Calculated properties

BEEF-vdW run on gold bismuth antimonide Au₄Bi₃Sb in No. 139 finished: density of states within about 0.2 eV of the Fermi level = 0.503 states/eV per atom
PBEsol run on scandium titanium phosphide ScTiP₂ in No. 166 finished: density = 3.919 g/cm³, mean distance to the nearest neighbour = 2.517 Å, lattice constant a = 3.580 Å, lattice constant c = 17.72 Å, mean distance from the Ti site to its 6 nearest neighbours = 2.492 Å
DD-RSH-CAM run on tungsten selenide WSe₂ in No. 187, under biaxial strain of -1.5% in the (0001) plane finished: theoretical band gap = 1.66 eV; vs expt.: unstrained WSe2 (phase not stated): band gap = 1.2 eV (layer-type structure)
SevenNet-l3i5 (machine-learned potential) run on MoAu₅ intermetallic in No. 10 finished: energy of formation = 0.21 eV/atom
LDA run on ScSeS in No. 2 (remark: without LO-TO splitting) finished: top optical phonon = 327 cm-1
mBEEF run on W₃Pb intermetallic in No. 223 finished: reflectance at 589 nm = 56.15 %, refractive index at 589 nm = 4.544, extinction coefficient at 589 nm = 3.274, refractive index at 193 nm = 1.809, extinction coefficient at 193 nm = 2.545
HSE06 run on Rb2CuNiCl6 in P-3m1, +2% biaxial strain in the (0001) plane finished: largest spin moment on one atom = 1.649 μB
PBEsol run on Mg₄Pt₃Zn intermetallic in No. 123 finished: theoretical band gap = 0.00 eV
PET-OMAD-S (machine-learned potential) run on Sn₃Se₅Te in No. 8 (remark: doubtful: it includes the strain energy of another functional's geometry) finished: energy of formation = -0.14 eV/atom
r2SCAN run on BaNiCu2 in R3m, +1% biaxial strain in the (0001) plane finished: strain normal to the (0001) plane = -0.419 %
PBEsol+DMFT run on Mn₂SeTe in No. 59, at the lattice parameters of Cd₂SeTe finished: theoretical band gap = 0.66 eV; vs expt.: Mn2SeTe (alloy, P63mc): band gap = 2.7 eV (film, UV-visible optical transmission)
revTPSS run on Ta₂CN in No. 156 (remark: doubtful: it includes the strain energy of another functional's geometry) finished: energy of formation = -0.31 eV/atom
LDA run on AgRh₂CoAl₄ intermetallic in No. 166 (remark: doubtful: it includes the strain energy of another functional's geometry) finished: energy of formation = -0.66 eV/atom
SevenNet-l3i5 (machine-learned potential) run on Pt₅Au intermetallic in No. 189 finished: volume = 16.2 Å³/atom
SCAN+rVV10 run on Po₃AsP in No. 13, under biaxial strain of +2.25% in the (100) plane finished: energy relative to the unstrained cell = 5.143 meV/atom, mean in-plane stress, positive in tension = 1.517 GPa
PET-OMAD-S (machine-learned potential) run on MgInLaTeSe₂ in No. 6 finished: bulk modulus = 18 GPa